Task: estimate the DFT (PBEsol) result for Zn_In in InScSi2O7 (C2) (1 of 4 replaced).
Answer: net spin moment of the cell 1 μB and largest spin moment on one atom 0.107 μB

Task: estimate the HSE06@PBE result for the (001) surface of monoclinic GaAlO3 (C2/m) (11.0 Å film).
Answer: calculated smallest direct gap 3.495 eV
As measured, GaAlO3 (alloy, R-3c) has a band gap of 6.45 eV (film, XPS energy-loss onset).

Q: What does DFT (PBEsol) give for a (110) slab of NiVSi (F-43m) (slab thickness = 9.6 Å)?
A: The work function is 4.8 eV.

Q: What does DFT (PBEsol) give for H_i^{0} in SnTiMg2O6 (R3) (40-atom supercell) (remark: doubtful)?
A: The net spin moment of the cell is 0.007 μB and the largest spin moment on one atom is 0.003 μB.

Task: estimate the PBE+D3(BJ) result for a freestanding sheet of MoReS2Se2 (C2/m) (1 ML) (remark: doubtful).
Answer: work function 4.1 eV

Q: What does DFT (r2SCAN) give for Cd_Al (next to 4 Ag and 8 Al) in Al4Ag3 (I4/mmm) (1 of 20 replaced)?
A: The lattice constant a is 2.869 Å, the lattice constant c is 28.22 Å, the mean distance from the doped site to its 12 nearest neighbours is 2.885 Å and the change in volume per atom is 1.004 %.

Task: estimate the DFT (PBE) result for Sn substituting for Mn in MnAlO3 (P-1) (1 in 6).
Answer: calculated gap between filled and empty levels 0.000 eV

Task: estimate the WC result for Rh_i^{0} in RhAl2 (P4/mmm) (24-atom supercell).
Answer: density of states within about 0.4 eV of the Fermi level 0.353 states/eV per atom